* HgPt₂I₆ (C2/m): HSE06 calculated minimum direct band gap 2.07 eV
* CsPbI₃ (Cmcm): r2SCAN+rVV10 magnetic moment per atom 0.00 μB per atom
* PaSe₂Cl (P2₁/m): optB86b-vdW cell volume per atom 26.1 Å^3/atom
* La₆Ru₃I₂ (P-3m1): r2SCAN+rVV10 magnetic moment per atom 0.00 μB per atom
* Cd₂Mn₃Te₅ (R3m): r2SCAN+rVV10 ρ_calc 6.65 g/cc, formation energy with respect to competing phases 70 meV/atom, E_coh per atom 3.03 eV per atom, N(EF) 0.04 per eV per atom
* KAuTe₂ (Pmmm): HSEsol E_f -0.51 eV per atom
* Ba₉Pd (Immm): r2SCAN maximum local magnetic moment 0.23 μ_B, magnetic polarization J 0.02 T, Fermi-level spin polarization magnitude 11 %, FM stabilisation energy against the most favourable competing order 348 meV per magnetic atom
* layered LiCoO₂: r2SCAN+rVV10 cell volume per atom 7.9 Å^3/atom; vs observed: volume 8.04 Å³/atom (298 K, diffraction)
* LaMn₃V₄O₁₂ (Im-3), double counting: following, kelvin: 600: PBEsol+DMFT at 600 K, paramagnetic paramagnetic DMFT band gap 0.2 eV, largest long-lived local moment along one axis in paramagnetic DMFT 4.0 μ_B, largest single-axis instantaneous local moment from dynamical mean-field theory 4.02 μ_B
* HSi2O3F (C2): HSE06 calculated minimum direct band gap 8.23 eV
* CrMoO₄ (I4₁md), start: HSE06: spin-polarised G₀W₀@HSE06 E(lowest unoccupied d) − E_CBM (G₀W₀/HSE06) 0.00 eV
* SrFeVO5 (C2/c), transition: Néel: r2SCAN linear response, mean field linear-response MFA antiferromagnetic transition temperature T_N 791 K